Computed values

- rhombohedral HgZnSeTe (R3m, #160): BEEF-vdW volume 31.0 Å^3/atom
- monoclinic Zr$_2$TiS$_2$Se$_4$ (C2/m, #12): r2SCAN+D3(BJ) volume 23.5 Å^3/atom
- tetragonal Ni$_5$SiAs (P4/mmm, #123): HSE03 volume 11.5 Å^3/atom
- orthorhombic Be$_4$SO$_3$ (Amm2, #38), (001) in-plane biaxial strain of -2%: r2SCAN+D3(BJ) volume 8.5 Å^3/atom
- cubic MoAu$_2$ (Fd$\bar{3}$m, #227): MS2 volume 17.3 Å^3/atom
- Ni7PdSi4 (I-42m): HSE12 volume 12.4 Å^3/atom
- trigonal MoTaCN (P31m, #157): GGA-PBEsol volume 11.1 Å^3/atom
- monoclinic WAlS$_4$ (C2/m, #12): HSE12s volume 18.9 Å^3/atom
- monoclinic ZrHfSe$_4$ (C2/m, #12): rVV10 volume 25.9 Å^3/atom
- trigonal RaPbSeO$_6$ (P312, #149): r²SCAN volume 16.2 Å^3/atom
- orthorhombic Sc$_2$InF$_7$ (Cmmm, #65): SevenNet-0 (machine-learned potential) volume 15.0 Å^3/atom
- ZrTi3C2 (Pm): r2SCAN+SOC volume 14.2 Å^3/atom
- hexagonal RbKNaSb (P6$_3$mc, #186): rSCAN volume 39.7 Å^3/atom
- orthorhombic Ir$_2$AgZn$_3$ (Cmmm, #65): GGA-PBEsol volume 13.8 Å^3/atom
- trigonal Hg$_2$Zn$_4$Se$_3$Te$_3$ (P3m1, #156): OFR2 volume 27.2 Å^3/atom
- CaCu2SiO4 (I-42m): GGA-PBEsol volume 11.6 Å^3/atom
- tetragonal potassium tungstate (K$_2$WO$_4$) (I$\bar{4}$2m, #121): GGA-PBEsol volume 25.4 Å^3/atom [expt.: K2WO4 (C2/m): volume = 18.36 Å³/atom (diffraction)]
- monoclinic InGaBSb$_3$ (Cc, #9): HISS volume 25.8 Å^3/atom
- rhombohedral Zr$_3$O (R$\bar{3}$c, #167): LDA volume 17.0 Å^3/atom [expt.: volume = 17.83 Å³/atom (diffraction)]
- tetragonal scandium monotelluride (ScTe) (P4/nmm, #129): r2SCAN+SOC volume 25.6 Å^3/atom [expt.: ScTe (P63/mmc): volume = 24.71 Å³/atom (293 K, diffraction)]
- hexagonal SrPdAs (P6$_3$/mmc, #194): PET-OMAD-S (machine-learned potential) volume 23.1 Å^3/atom
- tetragonal Ga$_5$P$_4$As (I$\bar{4}$m2, #119): GGA-PBEsol volume 20.6 Å^3/atom
- D03 Fe$_3$Ga (Fm$\bar{3}$m, #225), at 6 gigapascals: HISS volume 12.3 Å^3/atom [expt.: Fe3Ga (Pm-3m) at ambient pressure: volume = 12.45 Å³/atom (diffraction)]
- cubic chromium disulfide (CrS$_2$) (Pa$\bar{3}$, #205): GGA-PBEsol volume 14.8 Å^3/atom
- stannite-type copper manganese tin selenide, (001) in-plane biaxial strain of -1%: GGA-PBEsol volume 22.7 Å^3/atom
- zinc-blende gallium nitride, +3% [111] uniaxial strain: MS-B86bl volume 11.7 Å^3/atom [expt.: unstrained GaN (P63mc): volume = 11.52 Å³/atom (diffraction)]
- tetragonal Ti$_6$Ga$_2$C (P4/mmm, #123): HSE volume 15.0 Å^3/atom
- tetragonal HgCd$_3$Te$_4$ (I$\bar{4}$2m, #121): r²SCAN volume 35.3 Å^3/atom
- rhombohedral CaZn$_3$O$_4$ (R3m, #160): r²SCAN volume 13.1 Å^3/atom
- orthorhombic Na$_2$GeBr$_2$Cl$_2$ (Cmmm, #65), +3% [010] uniaxial strain: PET-OMat-S (machine-learned potential) volume 28.6 Å^3/atom
- Ba2SrCa (Cmm2): rev-vdW-DF2 volume 53.0 Å^3/atom
- rhombohedral Cr$_3$Co$_4$Zn (R$\bar{3}$m, #166): GGA-PBEsol volume 11.1 Å^3/atom